r2SCAN predicts that ZrAl4C4 (P-3m1) has a magnetic moment of 0.00 μB/atom. PBE gives Tl3CdCl5 (I4/mcm) a calculated Eg of 2.92 eV. r2SCAN gives CuCo2S4 (Fd-3m) a calculated Eg of 0.00 eV. In the lab, it shows a band gap of 0 eV (a metal, no gap). HSE06 predicts that Rb2PdSe6 (P-4) has a calculated Eg of 1.35 eV. r2SCAN gives Li2MnF5 (C2/c) a density of 3.25 g/cm3, a formation energy with respect to competing phases of 0 meV/atom and an E_coh per atom of 4.38 eV atom⁻¹. HSE06 predicts that Na2CdTiS4 (P2/c) has a calculated Eg of 1.97 eV. PBE predicts that ZrPdSb (Pnma) has an incompressibility of 130 GPa. PBE gives CsGeF3 (R3m) (compare: mixture) an equilibrium volume V0 (GGA-PBE) of 22.85 A^3/atom and an energy of formation calculated with the PBE functional of -2.458 eV atom⁻¹. PBE gives Pb2HoSI5 (P-3m1) (remark: 4f moments left out) a magnetic moment of 0.00 μB/atom. r2SCAN gives AgCuF5 (P-1) a heat of formation of -1.44 eV atom⁻¹. the free ion's multiplets predicts that YbPO4 (ytterbium orthophosphate) (I4_1/amd) has an effective magnetic moment of the free f ion at 300 K of 4.5 μ_B. HSEsol predicts that vacancy-ordered double perovskite rubidium hexachloroplatinate(IV) has a calculated Eg of 3.34 eV. r2SCAN predicts that Ta3NbNi2 (F222) has a heat of formation of -0.21 eV atom⁻¹. r²SCAN+rVV10 gives KNiBr3 (I4/mcm) a magnetic moment of 0.00 μB/atom. HSE06 with spin-orbit coupling gives TlAgS (Pnma) a calculated Eg of 1.29 eV. r2SCAN predicts that TiNbMo (P-3m1) has a heat of formation of -0.08 eV atom⁻¹. r²SCAN+rVV10 gives W2SeS2Cl (Pmm2) a cell volume per atom of 18.3 A^3/atom. PBEsol+DMFT at 600 K with a fixed double counting, paramagnetic gives Co9NiH2 (R-3m) (double counting: fixed, kelvin: 600) an Eg (DMFT, paramagnetic) of 0.0 eV, a m*/m_band (DMFT) of 2.1, an electronic specific heat coefficient γ per formula unit from dynamical mean-field theory of 114.4 mJ/(mol K²), a largest PM-state long-lived site magnetic moment along one axis calculated with DMFT of 0.8 μ_B and a largest instantaneous local magnetic moment along one axis from DMFT of 1.63 μ_B. PBEsol gives Pd2P2O7 (palladium pyrophosphate) (C2/m) a heat of formation of -1.51 eV atom⁻¹. r²SCAN+U+rVV10 gives Cs2MnCl5 (P4/mmm) a calculated smallest direct gap of 1.29 eV. r2SCAN predicts that Ba2LuNbO6 (C2/m) has a cell volume per atom of 14.7 A^3/atom. r²SCAN+U predicts that NaMnWBr6 (P312) has a heat of formation of -1.10 eV atom⁻¹. r²SCAN+rVV10 predicts that PtPS (C2/c) has a magnetic moment of 0.00 μB/atom. r²SCAN+D4 predicts that SbAsF6 (Pm) has a magnetic moment of 0.00 μB/atom.